DFT results

PBE+rVV10L gives TiSn$_2$Se$_6$ (titanium tin selenide) (space group P-3m1, #164) an atomic volume of 25.3 Å³/atom. optB88-vdW gives InBPSb (space group R3m) a lowest q = 0 optical phonon frequency ν$_{opt}$ (minus sign if imaginary) of 64.21 cm^-1. TPSS gives Co (space group Fm-3m, #225) (FM) a magnetization M of 1.73 μB/atom. Experimentally, Co (fcc, Fm-3m) has a saturation moment per atom of 1.7 μB (approximate value). MACE-MPA-0 (machine-learned potential) gives vacancy-ordered double perovskite Cs$_2$SnCl$_6$ (space group Fm-3m, #225) (+2.4% strain applied along the [001] axis) an atomic volume of 35.1 Å³/atom. In experiments on unstrained Cs2SnCl6 (Fm-3m), the volume is 30.77 Å³/atom (diffraction). vdW-DF predicts that intermetallic Ni$_4$CuAl$_5$ (space group P4/m, #83) has a formation enthalpy of -0.56 eV/atom. DFT (PBEsol) gives InSbNi$_2$O$_6$ (space group R3, #146) (biaxial ε$_∥$ = -2%, (0001) plane) a length of lattice vector a of 5.099 Å, a unit-cell edge length c of 14.30 Å, a D$_{calc}$ of 6.961 g/cm3, a ⟨d$_{NN}$⟩ of 2.000 Å, a shortest bond length from O to its first coordination sphere of 1.983 Å and a longest O bond length in the first coordination shell of 2.253 Å. As measured, unstrained InSbNi2O6 (trigonal corundum-related Ni3TeO6 type, R3) has a = 5.217, c = 14.017 Å (295 K, hexagonal setting, X-ray powder diffraction). DFT (PBEsol) predicts that intermetallic Ni$_3$Cu$_3$Sn$_2$ (space group Pm, #6) (+1.5% shear deformation between [010] and [001]) has a ⟨d$_{NN}$⟩ of 2.555 Å, a shortest bond length from Sn to its first coordination sphere of 2.603 Å and a longest Sn bond length in the first coordination shell of 2.734 Å. DFT-LDA predicts that ordered MoS0.5Se0.5Te (space group P-6m2, no. 187) (P-6m2 ordering, 14% unlike pairs) has a formation enthalpy of -0.57 eV/atom. PET-MAD-S 1.6 (machine-learned potential) gives YInF$_6$ (yttrium indium fluoride) (space group P4/mmm, #123) (biaxial ε$_∥$ = -1.5%, (110) plane) an E$_{strain}$ of 3.782 meV/atom and an average in-plane stress (tensile positive) of -2.160 GPa. DFT (PBEsol) predicts that Cs$_3$Rb$_2$Br$_2$I$_3$ (space group I4/mmm, #139) (+1.6% strain applied along the [001] axis) has a length of lattice vector a of 5.185 Å, a unit-cell edge length c of 37.30 Å, a D$_{calc}$ of 3.676 g/cm3, a ⟨d$_{NN}$⟩ of 3.622 Å, a shortest bond length from Rb to its first coordination sphere of 3.566 Å and a longest Rb bond length in the first coordination shell of 3.864 Å. HSE06@PBE predicts that Ag$_3$AsS$_3$ (space group R3c, #161) (+3% strain along the [0001] axis, no transverse cell relaxation) has a theoretical energy gap of 1.75 eV. When unstrained Ag3AsS3 (proustite, R3c) is measured, the band gap is 1.85 eV (powder, diffuse reflectance spectroscopy). LDA (VWN) predicts that TaGe$_2$ (tantalum germanide) (space group I4/mmm, #139) (+3% strain applied along the [100] axis) has a density of electronic states g(E) within roughly 0.2 eV on either side of the Fermi level of 0.272 states/eV per atom and an avg. Fermi velocity v$_F$ of 7.882 10⁵ m/s. r2SCAN meta-GGA predicts that Sr2ZrNbO6 (space group P4/mmm) has an atomic volume of 13.7 Å³/atom. HSE06@PBE gives Zn$_2$MgBr$_6$ (zinc magnesium bromide) (space group P-3m1, #164) a theoretical smallest valence-to-conduction band gap at the same k-point of 3.609 eV. DFT-LDA gives ScGa$_2$BP$_4$ (space group Pm, #6) (at a pressure of 4 GPa) an electron band mass of 0.48 m_0. DFT-LDA predicts that a two-dimensional (2D) nanosheet of GeSb$_2$Te$_4$ (strained +1% along both in-plane axes) has a theoretical energy gap of 0.18 eV. MACE-MPA-0 (machine-learned potential) predicts that Hf$_2$SnSiO$_8$ (space group Immm, #71) has a Hill shear modulus of 105.7 GPa, a VRH Young's modulus of 270.3 GPa, a highest Γ-point phonon frequency of the simulation cell of 797.9 cm^-1, an energy relative to the ordered Cmm2 structure of 2.790 meV/atom, a Poisson's ratio ν$_H$ in the Hill approximation of 0.278 and a v$_L$ (polycrystal) of 6.699 km/s. GW (G0W0 from PBE) gives CdI2-type MgBr$_2$ (space group P-3m1, #164) a theoretical energy gap of 6.44 eV. When it is measured, the band gap is 8.2 eV. r2SCAN meta-GGA predicts that GeSi$_2$O$_6$ (space group C222, #21) (+1% strain applied along the [001] axis) has an electron band mass of 0.54 m_0. PBE0@PBE predicts that HfZrO$_4$ (hafnium zirconium oxide) (space group P-4m2, #115) (biaxial ε$_∥$ = +1.6%, (110) plane) has a theoretical energy gap of 6.96 eV. PBE+D3(BJ) gives NbMoSe$_2$Te$_2$ (space group P3m1, #156) a D$_{calc}$ of 7.347 g/cm3, a ⟨d$_{NN}$⟩ of 2.628 Å, a length of lattice vector a of 3.452 Å, a unit-cell edge length c of 13.19 Å and an average distance from the Nb site to its 6 nearest neighbors of 2.681 Å. DFT (PBEsol) gives intermetallic MnFe$_5$Ni$_6$ (space group P4/mmm, #123) ((001) in-plane biaxial strain of -3%, no out-of-plane cell relaxation) a magnetization M of 1.31 μB/atom. optB88-vdW gives hexagonal La2O2S (space group P-3m1) an atomic volume of 20.0 Å³/atom. When it is measured, the volume is 19.70 Å³/atom (diffraction). r2SCAN meta-GGA predicts that FeNbO$_2$F$_2$ (space group Imma, #74) has a highest spin magnetic moment among all atomic sites of 3.620 Bohr magnetons. DFT (PBE) predicts that Ta2NbC3 (space group I4/mmm) has a bulk modulus B of 316 GPa. DFT (PBE) predicts that Li4CaB2O6 (space group Pnnm) (+1.5% biaxial strain in the (100) plane) (remark: doubtful) has a directionally averaged hole effective mass (harmonic mean) of 4.746 m_0. DFT (PBEsol) predicts that a two-dimensional (2D) nanosheet of MnPS$_3$ (remark: doubtful: it includes the strain energy of another functional's geometry) has a formation enthalpy of -0.36 eV/atom. SevenNet-0 (machine-learned potential) predicts that HfTiC$_2$ (hafnium titanium carbide) (space group R-3m, #166) has a formation enthalpy of -0.92 eV/atom. DFT (PBE) predicts that BaGeF$_6$ (space group R-3m, #166) (biaxial ε$_∥$ = +1.6%, (0001) plane) has a lowest q = 0 optical phonon frequency ν$_{opt}$ (minus sign if imaginary) of 58.24 cm^-1. DFT (PBE) gives Li$_3$VTe$_3$S (space group R3m, #160) a single-crystal elastic constant C13 of 7.43 GPa, a single-crystal elastic constant C33 of 12.96 GPa and a single-crystal elastic constant C44 of 6.81 GPa. SevenNet-0 (machine-learned potential) predicts that intermetallic PdAuAg$_6$ (space group P4/mmm, #123) has an atomic volume of 17.7 Å³/atom. DFT-LDA gives MgSiN$_2$ (space group P3m1, #156) (lattice parameters set to MgGeN$_2$ values) (remark: doubtful) a directionally averaged hole effective mass (harmonic mean) of 0.922 m_0.